Simulation summary

PBE0@PBE run on In2AlP2Sb (010) in #44, 8.5 Å film finished: ionization potential = 5.35 eV
DFT (PBEsol) run on In2GaP3 (010) in #44, 18.2 Å film finished: ionization potential = 5.07 eV
DFT (LDA) run on hexagonal sodium phosphide (0001), 17.5 Å film finished: ionization potential = 2.44 eV
hybrid DFT (HSE06) run on zincblende zinc telluride (110), 8.6 Å film finished: ionization potential = 5.69 eV [experiment: ionisation energy 5.76 eV ((110) face)]
r²SCAN+D3(BJ) run on zincblende copper(I) chloride (110), 5.6 Å film finished: ionization potential = 5.49 eV
MS2 run on rock-salt NaCl in Fm-3m, (001) surface, 14.0 Å film finished: ionization potential = 6.98 eV [experiment: NaCl (Fm-3m): ionisation energy 9 eV]
DFT (PBEsol) run on Ga2AlAs3, (11-20) thin film, about 8 Å thick ({110} on the underlying cubic axes), with Sb for the outermost As finished: ionization potential = 4.52 eV
DFT (LDA) run on Al4N3P in P3m1, (11-20) surface, 4.9 Å film finished: ionization potential = 5.23 eV
revPBE+D3(BJ) run on ordered In0.5Ga0.5Se in #160, freestanding sheet, 2 layers (remark: doubtful) finished: ionization potential = 5.25 eV
HSE06@PBE run on SiO2 in C2221, (110) surface, 13.1 Å film finished: ionization potential = 8.17 eV [experiment: SiO2 (amorphous): ionisation energy 9.4 eV]
DFT (PBEsol) run on GaAlNAs in P3m1, (11-20) surface, 7.2 Å film finished: ionization potential = 5.06 eV
DFT (r2SCAN) run on HfSnO4 (100) in #65, 13.5 Å film finished: ionization potential = 7.76 eV